## LaCoH6 in R-3m
HSE06 results
calculated bandgap energy: 3.18 eV

## Ca3Nb4O12F2 in R-3m
r2SCAN results
volume: 13.5 Å^3/atom
measured: Ca3Nb4O12F2 (P4332): volume = 13.59 Å³/atom (diffraction)

## CaFeCoGe2 in I-4m2
r2SCAN results
average QTAIM charge of Ca: 1.40 e
average QTAIM charge of Fe: 0.17 e
average QTAIM charge of Co: -0.16 e
average QTAIM charge of Ge: -0.70 e

## AuCr4Se8 in F-43m
r2SCAN results
Au 5d partial density of states at the Fermi level per eV per Au atom: 0.51
Cr 3d partial density of states at the Fermi level per eV per Cr atom: 0.39
Se 4p partial density of states at the Fermi level per eV per Se atom: 0.45

## ScCrB4 in Pbam
r2SCAN results
⟨V_Bader⟩(Sc): 9.4 Å³
⟨V_Bader⟩(Cr): 9.0 Å³
⟨V_Bader⟩(B): 8.9 Å³

## BiCuO2 in P21/m
r2SCAN with spin–orbit coupling results
valence-band spin-splitting energy: 0.00 meV
valence-band spin-splitting coefficient α: 0.00 eV Å
energy separation of the spin-split conduction bands: 0.00 meV
conduction band spin splitting parameter αc: 0.00 eV Å

## Ca2Pd4ZnSn3 in P-4m2
r2SCAN results
DOS at EF with SOC: 0.46 per eV per atom

## Pd6AgAu in P4/mmm
r2SCAN results
Pd 4d partial density of states at the Fermi level per eV per Pd atom: 1.20
Ag 4d partial density of states at the Fermi level per eV per Ag atom: 0.048
Au 5d partial density of states at the Fermi level per eV per Au atom: 0.13

## Li2TiV2O6 in P-1
r2SCAN+U results
energy above hull (E_hull): 43 meV atom⁻¹
mass per unit volume: 3.96 g/cm3

## LaPd5Sn2 in Immm
r2SCAN results
DOS at EF with SOC: 0.60 per eV per atom

## Co4RhIr in F-43m
r2SCAN results
reflection dip wavelength λ_dip: 440 nm
reflectivity at the dip wavelength: 49 %

## CsGd(SO4)2 in P-3
r2SCAN results
heat of formation: -2.23 eV per atom

## Cs3AuGe4 in Pmmn
r2SCAN shifted to the HSE06 gap results
real part of the refractive index for E ∥ a at 589 nm: 3.08
index of refraction along b at a wavelength of 589 nm: 3.07
index of refraction for c-polarized light (589 nm): 4.02

## AcRh2Si in Cmcm
r2SCAN results
calculated bandgap energy: 0.00 eV

## Sr5Ge2N6 in C2/c
r2SCAN with spin–orbit coupling results
valence-band spin-splitting energy: 0.00 meV
valence-band spin-splitting coefficient α: 0.00 eV Å
energy separation of the spin-split conduction bands: 0.00 meV
conduction band spin splitting parameter αc: 0.00 eV Å

## Hg2In2PaI6 in C2/m
r2SCAN+rVV10 results
calculated smallest direct gap: 1.10 eV
calculated energy gap including spin-orbit interaction: 0.93 eV